First-principles data

## tetragonal Ga₂AlP₃ [I4̄m2], at a pressure of 3 GPa
PET-OMat-S+D3(BJ) (machine-learned potential) results
mean atomic volume: 19.5 Å3/atom

## NaSnH [P21/m]
HISS+SOC results
calculated Eg (direct): 0.494 eV
hole effective mass (harmonic mean over directions): 0.159 m₀

## rhombohedral V₄Mo [R3̄m], at a pressure of 4 GPa
LDA results
D(E) averaged from about 0.2 eV below to about 0.2 eV above EF: 1.366 states/eV per atom

## rhombohedral CdCN₂ [R3̄m], +1.6% isotropic strain within the (112̄0) plane
TM results
mean atomic volume: 13.4 Å3/atom
experiment: unstrained CdCN2 (R-3m): volume 13.10 Å³/atom (diffraction)

## rhombohedral Cs₂TeN₂ [R3̄m]
GGA-PBEsol results
lowest q = 0 optical phonon frequency ν_opt (minus sign if imaginary): 54.25 cm⁻¹
⟨ε∞⟩: 5.195
long-wavelength index of refraction (isotropic average): 2.279

## orthorhombic GaAl₂P₃ [C222]
PET-OMAD-S (machine-learned potential) results
formation enthalpy: -0.51 eV per atom

## orthorhombic Si₃GeO₈ [Pmmm]
PET-OMat-S (machine-learned potential) results
direction-averaged lattice contribution to the thermal conductivity at 300 K: 41.42 W/mK
mean phonon thermal conductivity κph at 300 K, excluding phonon-isotope scattering: 42.57 W/mK

## tetragonal LaTeF [P4/nmm]
B3PW91 results
calculated Eg (direct): 1.751 eV

## trigonal Mg₂Al₂S₂Se₃ [P3̄m1]
HSE06+D3 results
lowest q = 0 optical phonon frequency ν_opt (minus sign if imaginary): 37.46 cm⁻¹

## tetragonal SrPbCl₄ [P4/mmm]
AM05 results
formation enthalpy: -1.80 eV per atom

## tetragonal HfZr₄Zn [P4/mmm]
PET-MAD-S 1.6 (machine-learned potential) results
lowest q = 0 optical phonon frequency ν_opt (minus sign if imaginary): 68.79 cm⁻¹

## monoclinic Mg₂V₂IBr₇ [Cm]
BEEF-vdW results
remark: not the ground state
mean atomic volume: 29.7 Å3/atom